DFT results

According to r2SCAN, Mo1 Rh1 (P4/mmm, No. 123) ((001)-plane biaxial strain: -1.6%) has a strain perpendicular to the (001) plane of 1.397 %.
At the PET-MAD-S 1.6 (machine-learned potential) level, Ta4AuC2Sb (P-6m2) shows a c44 of 59.70 GPa, a polycrystalline Poisson's ratio ν (Hill average) of 0.348, a longitudinal wave speed cL in a polycrystal of 4.351 km s⁻¹, a polycrystalline transverse sound velocity of 2.101 km s⁻¹ and a Debye temperature from elastic constants of 284.1 K.
According to HSE06+D3, S1 Se2 (P21, No. 4) ((001)-plane biaxial strain: -2.4%) (remark: doubtful) has a me* of 0.56 m0.
As measured, C10H10Cl2HgN6O2 (P-1) at ambient pressure has a volume of 11.54 Å³/atom (298 K, diffraction). At the r2SCAN+D3(BJ) level, C10H10Cl2HgN6O2 (P-1, No. 2) (at a pressure of 4.5 GPa) shows a mean atomic volume of 9 A^3/atom.
At the PBEsol+SOC level, Fe2 Pd1 Pt1 Te8 (C2/m, No. 12) shows a near-Fermi-level density of states (DOS, window half-width ≈ 0.4 eV) of 0.710 states/eV per atom, a highest spin moment of any atom of 0.830 μB and a largest single-atom μ_orb (magnitude) of 0.082 μB.
According to HSEsol, CoCu2In3 (P-3m1) has a calculated bandgap of 0.0 eV.
At the HSE06 level, Cs2 F6 Si1 (Fm-3m, No. 225) (in the unit cell of Cs2RuF6) shows a calculated bandgap of 9.1 eV.
At the HSE06@PBE level, Ga5 In1 P6 (Pmm2, No. 25) (applied [100]–[010] shear of +0.75%) shows a calculated minimum direct band gap of 2.196 eV.